RbLaO2 (R-3m): theory against experiment

Volume
- calculated, LDA: 18.66 Å³/atom
- calculated, r2SCAN: 19.77 Å³/atom
- calculated, HSE06: 19.74 Å³/atom
- calculated, PBEsol: 19.29 Å³/atom
- calculated, the RPA on the volume (on PBEsol's orbitals): 19.66 Å³/atom
- calculated, r2SCANh: 19.68 Å³/atom
- calculated, optB88-vdW: 19.84 Å³/atom
- calculated, r2SCAN+rVV10: 19.48 Å³/atom
- calculated, PBE: 20.17 Å³/atom
- calculated, PET-OMAD-S (machine-learned potential): 19.21 Å³/atom
- calculated, SevenNet-l3i5+D3(BJ) (machine-learned potential): 19.56 Å³/atom
- calculated, LAK: 20.2 Å³/atom
- calculated, PBE+D3: 19.76 Å³/atom
- calculated, r2SCAN+U: 19.77 Å³/atom
- lab: 19.82 Å³/atom (diffraction)

Lattice constant c
- calculated, PBEsol: 19.41 Å
- calculated, PBE: 19.8 Å
- calculated, LDA: 19.07 Å
- lab: 19.64 Å (diffraction)

Lattice constant a
- calculated, PBEsol: 3.711 Å
- calculated, PBE: 3.756 Å
- calculated, LDA: 3.683 Å
- lab: 3.739 Å (diffraction)